Simulation summary

rhombohedral WRuNiSi3 in R3m, No. 160 | r²SCAN | lattice parameter along the a axis: 3.900 Å | cell parameter along the c axis: 20.05 Å | density: 8.067 g/cm3 | avg. NN distance r_NN: 2.409 Å
trigonal Be3Hg3SeTe5 in P3m1, No. 156, [0001] axis strained uniaxially by +1% | r²SCAN | lattice parameter along the a axis: 4.228 Å | cell parameter along the c axis: 21.65 Å | density: 6.670 g/cm3 | avg. NN distance r_NN: 2.530 Å | shortest center-to-vertex distance in the Se coordination polyhedron: 2.220 Å | maximum first-shell bond length around selenium: 2.220 Å
tetragonal zinc monoxide (ZnO) in I4/m, No. 87 | GGA-PBEsol | lattice parameter along the a axis: 8.214 Å | cell parameter along the c axis: 3.342 Å | density: 4.795 g/cm3 | avg. NN distance r_NN: 1.900 Å; vs lab value: ZnO (zincite, P63mc): density = 5.7 g/cm³
orthorhombic Zr2CoNi3Ge3 in Amm2, No. 38 | r²SCAN | lattice parameter along the a axis: 3.928 Å | b: 9.989 Å | cell parameter along the c axis: 6.494 Å | density: 8.281 g/cm3 | avg. NN distance r_NN: 2.469 Å | shortest center-to-vertex distance in the Ni coordination polyhedron: 2.365 Å
triclinic C4H4GaI3N2 in P-1, No. 2, under biaxial strain of -3.6% in the (010) plane | r2SCAN+D3(BJ) | lattice parameter along the a axis: 6.929 Å | b: 9.450 Å | cell parameter along the c axis: 9.107 Å | density: 3.422 g/cm3 | avg. NN distance r_NN: 1.492 Å | shortest center-to-vertex distance in the C coordination polyhedron: 1.081 Å; vs lab value: C4H4GaI3N2 (P-1): a = 7.149, b = 9.399, c = 9.517 Å (single crystal, 123 K, single-crystal X-ray diffraction, on the paper's own axes)
tetragonal Hf4ZrN4 in I4/m, No. 87, under biaxial strain of -0.5% in the (001) plane | r²SCAN | lattice parameter along the a axis: 7.165 Å | cell parameter along the c axis: 4.525 Å | density: 12.31 g/cm3 | avg. NN distance r_NN: 2.208 Å | shortest center-to-vertex distance in the Hf coordination polyhedron: 2.195 Å | maximum first-shell bond length around hafnium: 2.263 Å
monoclinic IrNiCu3Al5 in Cm, No. 8 | r²SCAN | lattice parameter along the a axis: 12.08 Å | b: 4.039 Å | cell parameter along the c axis: 6.693 Å | density: 6.965 g/cm3 | avg. NN distance r_NN: 2.455 Å | lattice angle β of the conventional cell: 122.7 °
stannite CZGeSe, [110] axis strained uniaxially by +2% | r²SCAN | lattice parameter along the a axis: 5.635 Å | cell parameter along the c axis: 11.05 Å | density: 5.497 g/cm3 | avg. NN distance r_NN: 2.409 Å | shortest center-to-vertex distance in the Ge coordination polyhedron: 2.414 Å | maximum first-shell bond length around germanium: 2.423 Å; vs lab value: unstrained Cu2ZnGeSe4 (I-42m): a = 5.606 Å (reported as stannite, Cu/Zn disorder likely, X-ray diffraction); unstrained Cu2ZnGeSe4 (tetragonal stannite, I-42m): density = 5.54 g/cm³ (calculated from X-ray cell)
trigonal AlGaN2 in P3m1, No. 156, under 3 GPa pressure | r²SCAN | lattice parameter along the a axis: 3.131 Å | cell parameter along the c axis: 5.071 Å | density: 4.811 g/cm3 | avg. NN distance r_NN: 1.896 Å | mean bond length between the Al site and its 4 nearest neighbours: 1.892 Å
orthorhombic C6H10N2O4 in Ibam, No. 72, under 8 GPa pressure | HSE06+D3 | lattice parameter along the a axis: 8.016 Å | b: 11.86 Å | cell parameter along the c axis: 6.148 Å | density: 1.979 g/cm3 | avg. NN distance r_NN: 1.120 Å | shortest center-to-vertex distance in the O coordination polyhedron: 1.253 Å; vs lab value: C6H10N2O4 (Ibam): a = 8.251, b = 12.409, c = 7.026 Å (single crystal, 293 K, single-crystal X-ray diffraction, on the paper's own axes)
triclinic C7H6ClN3O4S2 in P1, No. 1, under biaxial strain of +0.5% in the (001) plane | HSE06+D3 | lattice parameter along the a axis: 4.892 Å | b: 6.390 Å | cell parameter along the c axis: 8.895 Å | density: 1.869 g/cm3 | avg. NN distance r_NN: 1.246 Å | shortest center-to-vertex distance in the O coordination polyhedron: 1.421 Å; vs lab value: C7H6ClN3O4S2 (P1): a = 4.875, b = 6.401, c = 8.98 Å (single crystal, 293 K, single-crystal X-ray diffraction, on the paper's own axes)
rhombohedral Rb4BeAsP in R3m, No. 160 | HSE | lattice parameter along the a axis: 5.891 Å | cell parameter along the c axis: 26.28 Å | density: 2.880 g/cm3 | avg. NN distance r_NN: 2.860 Å